DFT results

| Formula | Symmetry | Method | Bulk modulus B0 [GPa] | lab value |
|---|---|---|---|---|
| Hg24Cd7MnSe32 | Cm | r²SCAN+rVV10 | 53 | - |
| CsMoO2F3 | Imma | r²SCAN+rVV10 | 28 | - |
| K3La(PO4)2 | P21/m | r2SCAN | 56 | - |
| TlSc11Al12N24 | Pm | r2SCAN | 168 | - |
| CuMgV2O7 | P2/c | r2SCAN | 80 | - |
| BaMg6Zn4 | P-6m2 | r2SCAN | 44 | - |
| Zr2CoNi | Fm-3m | r2SCAN | 136 | - |
| Er2Zr3Sn4 | P21/c | r2SCAN | 93 | - |
| ZrTe5 | Cmcm | r2SCAN | 18 | - |
| ZrNbN | P4/nmm | r2SCAN | 208 | - |
| Na2CuF4 | P21/c | r²SCAN+U+rVV10 | 60 | bulk modulus = 46.1 GPa (neutron powder diffraction to 5 GPa) |
| Y4SbTe3 | Cmmm | r2SCAN | 64 | - |
| PtCd8Zn7Si16P32 | I-4 | r2SCAN | 89 | - |
| Nb15CdB16 | Cmm2 | r2SCAN | 259 | - |
| Li2FeI4 | P-42m | r2SCAN | 12 | - |
| Ta3Mo4 | I4/mmm | r2SCAN | 247 | - |
| CaAgF3 | R3c | r2SCAN | 62 | - |
| CaPbTi2O6 | Amm2 | r2SCAN | 91 | - |
| Ni5Pd | Cmmm | r2SCAN | 208 | - |
| Ba4Mn3O10 | Cmce | r2SCAN | 112 | - |
| MnPS3 | C2/m | r²SCAN+rVV10 | 32 | - |
| Zr4BN3 | Cmcm | r2SCAN | 236 | - |
| MoRu3 | P-6m2 | r2SCAN | 315 | - |
| La3BiO6 | Cmcm | r2SCAN | 74 | - |